At the r2SCAN meta-GGA level, orthorhombic KCo3Se3 (Immm) (remark: the magnetic order is undecided) shows a largest atomic magnetic moment of 2.26 μB, a magnetization of 0.00 T, a magnitude of the spin polarization at the Fermi level of 0.0 % and an energy of the lowest non-ferromagnetic order relative to the ferromagnetic state of -2 meV per magnetic atom. According to r2SCAN+rVV10, monoclinic ordered Hf0.5Zr0.5Cl4 (P2) has a magnetic moment per atom of 0.00 μB per atom. At the DFT (PBE) level, orthorhombic Rb2Pt3Se4 (Fmmm) shows a mean atomic volume of 29.2 Å^3/atom. According to r2SCAN meta-GGA, orthorhombic Y2O2S (Pnma) has a theoretical density of 4.91 g/cm³, an energy relative to the most stable decomposition products of 97 meV atom⁻¹ and a cohesive energy per atom of 6.79 eV per atom. In the lab, Y2O2S (trigonal, P-3m1) shows a density of 4.86 g/cm³ (293 K). According to DFT (PBE), orthorhombic HfTiNi2Si2 (Pmn2_1) has a magnetic moment per atom of 0.00 μB per atom. According to DFT (PBE), Na2SO4 (Fd-3m) has a mean atomic volume of 11.8 Å^3/atom. When Na2SO4 (Cmcm) is measured, the volume is 12.57 Å³/atom (diffraction). At the r2SCAN+U level, tetragonal CaYScO4 (P4_122) shows a magnetic moment per atom of 0.00 μB per atom. According to r2SCAN+rVV10, hexagonal Ca6GaBi2 (P-62m) has a magnetic moment per atom of 0.11 μB per atom.